Simulation summary

Formula, Symmetry, System, experiment, Method, Mean atomic volume [Å³/atom]
VBe2, Fd-3m, -, -, DFT (r2SCAN), 10
Cs2TiVF6, P-3m1, -, -, r²SCAN+U, 19
La2Be2TiO7, P-421m, -, -, DFT (r2SCAN), 12
Mo3S2Cl6, Cm, -, -, DFT-PBEsol, 22
NaCl, I4/mmm, -, NaCl (Fm-3m): volume = 22.19 Å³/atom (diffraction), DFT (r2SCAN), 34
CsGaO2, Ima2, no spin, -, r²SCAN+U, 18
CrO2·H2O, P1, -, -, DFT (r2SCAN), 10
TlCr5Te8, C2/m, -, -, r²SCAN+rVV10, 26
VMoRe2, Fm-3m, no spin, -, DFT (r2SCAN), 15
Na2Si3TeO10, P-1, -, -, DFT (r2SCAN), 11
Heusler Pd2MnSn, -, -, volume = 16.25 Å³/atom (diffraction), DFT (r2SCAN), 16
Rb2AgTaS4, Fddd, -, volume = 29.64 Å³/atom (diffraction), r²SCAN+rVV10, 29
TiCl2F2, C2/m, -, -, r²SCAN+rVV10, 20
Cs2SrTl4Bi2, I4/mmm, -, -, DFT-PBE, 43
CuC2S2, P6/mmm, -, -, r²SCAN+rVV10, 15
K2PtCl6-type Rb2ZrCl6, -, -, volume = 29.29 Å³/atom (diffraction), DFT (r2SCAN), 30
Mo2H, P-3m1, -, -, DFT (r2SCAN), 11
CsBr3, I4/mcm, -, -, r²SCAN+rVV10, 39
Mo2TcO8, C2/m, -, -, r²SCAN+rVV10, 13
BeIn2At4, Fddd, -, -, r²SCAN+rVV10, 43
ordered Mg0.8Cd0.2S, C2/m, -, -, DFT-PBE, 18
Pb2CrI6, P-1, -, -, r²SCAN+rVV10, 39
GdReO4Br2, I-4m2, -, -, r²SCAN+rVV10, 23
α-Ga2O3, R-3c, -, "Ga2O3 (C2/m): volume = 10.44 Å³/atom (273 K, diffraction)", r²SCAN+rVV10, 10